Calculated properties

ZrBeC in P6_3/mmc, #194 by r2SCAN -> bulk modulus 214 GPa
matlockite-type BaBrF in P4/nmm, #129 by HSE06 -> calculated bandgap 6.07 eV; vs experiment: band gap = 8.3 eV (excitation spectrum threshold)
KNO2 in Cm, #8 by HSE06 -> net magnetic moment μ 0.00 Bohr magnetons per atom
NOCl in Pnma, start: r²SCAN by GW (G0W0@r2SCAN) -> calculated bandgap 3.85 eV
Sr2BiAlO6 in C2/m, #12 by r2SCAN -> density ρ 6.72 g/cm³, cohesive energy of the solid 5.13 eV atom⁻¹
KRh3Te3 in P31m, #157 by r2SCAN+rVV10 -> density ρ 6.74 g/cm³, cohesive energy of the solid 4.05 eV atom⁻¹, N(E_F) 0.444 per eV per atom
Ni2In-type MnCoSi by r2SCAN+rVV10 -> V/N 11.5 Å³/atom; vs experiment: MnCoSi (Pnma): volume = 12.27 Å³/atom (diffraction)
ScHf2TiN5 in Cm by HSE06 -> calculated minimum direct band gap 2.05 eV
Cs2H17 in P3, #143, non-spin-polarized by r2SCAN -> calculated minimum direct band gap 3.26 eV
NaCuFe2O4 in P-3m1, #164 by r2SCAN+U -> largest atomic magnetic moment 4.00 μ_B, magnetisation μ_0M 0.00 T, energy of the lowest non-ferromagnetic order relative to the ferromagnetic state -4 meV per magnetic atom
ErNiGa in Pnma, #62 by PBE -> heat of formation -0.66 eV atom⁻¹
HoMnC2 in Amm2, #38, double counting: fixed, kelvin: 600 by PBEsol+DMFT at 600 K with a fixed double counting, paramagnetic (remark: 4f levels left out; 4f moments left out) -> E_g (DMFT, paramagnetic) 0.0 eV, local magnetic moment at long times in dynamical mean-field theory 1.7 μ_B, instantaneous local moment (DFT+DMFT) 2.47 μ_B
Mn2SiO4 in Pnma by r2SCAN+U+rVV10 -> V/N 11.5 Å³/atom; vs experiment: volume = 11.62 Å³/atom (diffraction)
Sr2MgReO6 in C2/m, #12 by PBE -> net magnetic moment μ 0.10 Bohr magnetons per atom
Mn9O8F2 in P2, #3 by r2SCAN+U -> calculated bandgap 1.23 eV
Cs4Co2Al2O9 in P-3, #147 by r2SCAN+U -> net magnetic moment μ 0.00 Bohr magnetons per atom